DFT results

Crystal, Symmetry, Case, Theory, Remark, Resistivity at 300 K [μΩ cm], experiment
SrMgAu2Ga2, #164, -, r²SCAN, -, 13.7, -
HfZrCdAg, #99, -, GGA-PBEsol, -, 19.7, -
TaW6, #166, -, r²SCAN, -, 4.9, -
PtRu3, #221, -, GGA-PBEsol, -, 8.2, -
HfGaZn, Imma, -, r²SCAN, -, 23.2, -
CuGaSn, #216, -, r²SCAN, -, 9.1, -
CdAg, #141, -, GGA-PBEsol, -, 4.0, CdAg (Pm-3m): resistivity 6.6 μΩ cm (298 K)
Zn3Al5, #65, -, GGA-PBEsol, -, 4.3, -
In2AuSn2, P3m1, -, r²SCAN, -, 19.7, -
MgYSn2, I4/mmm, -, GGA-PBEsol, -, 18.5, -
delafossite PtCoO2, -, shear strain of +4.5% between the [1-100] and [11-20] directions, GGA-PBEsol, -, 4.0, "unstrained PtCoO2 (delafossite, R-3m): resistivity 2.1 μΩ cm (single crystal, in the basal plane, 295 K, four-probe a.c. transport)"
YAg2In, Fm-3m, -, GGA-PBEsol, -, 20.4, -
ordered Ge0.5SiSn0.5C, #156, shear strain of +1.8% between the [1-100] and [11-20] directions, GGA-PBEsol, "doubtful: the k-mesh, or the interpolation on it, may be too coarse", 32.8, -
Pd5Cu, #189, -, r²SCAN, -, 37.9, -
ScLaNi4, F-43m, -, GGA-PBEsol, -, 37.4, -
VNbP2, #26, with the lattice vectors of VWP2, GGA-PBEsol, doubtful, 54.1, -